## wurtzite cadmium(II) sulfide, calcium atom occupying a cadmium lattice site (Ca_Cd), 1 of 18 replaced
r²SCAN results
a: 4.183 Å
c-axis length: 6.781 Å
average of the 4 shortest interatomic distances from the doping site: 2.685 Å
volume change per atom: 1.141 %

## In5GaP5As (P3m1, #156)
r²SCAN results
a: 4.148 Å
c-axis length: 20.36 Å

## TaGe2 (P3212), Mo substituting for Ta, 1 in 9
r²SCAN results
a: 4.956 Å
c-axis length: 6.732 Å
average of the 10 shortest interatomic distances from the doping site: 2.768 Å
volume change per atom: -0.645 %

## Fe3Si (Fm-3m), Bi substituting for Fe (next to 8 Fe), 1 in 24
r²SCAN results
a: 5.713 Å
average of the 8 shortest interatomic distances from the doping site: 2.524 Å
volume change per atom: 4.972 %

## sodium iodate (Pnma, #62)
HSE results
a: 6.448 Å
unit cell dimension b: 8.190 Å
c-axis length: 5.773 Å
ρ_calc: 4.311 g/cm^3
mean nearest-neighbour distance: 1.920 Å
shortest interatomic distance d_min: 1.795 Å
experimental value: a = 6.395 Å (293 K, on the paper's own axes), density 4.28 g/cm³

## 3R-LaCuO2, cadmium atom occupying a copper lattice site (Cd_Cu), 25% Cd doping
r²SCAN results
a: 3.844 Å
c-axis length: 17.55 Å
volume change per atom: 3.431 %

## InRhO3 perovskite
HSE results
a: 5.402 Å
unit cell dimension b: 7.686 Å
c-axis length: 5.241 Å
ρ_calc: 8.113 g/cm^3
mean nearest-neighbour distance: 2.049 Å
shortest interatomic distance d_min: 2.011 Å

## Sc2SiTe (R-3m), As substituting for Si, 1 in 7
r²SCAN results
a: 3.995 Å
c-axis length: 20.09 Å
average of the 6 shortest interatomic distances from the doping site: 2.748 Å
volume change per atom: -0.139 %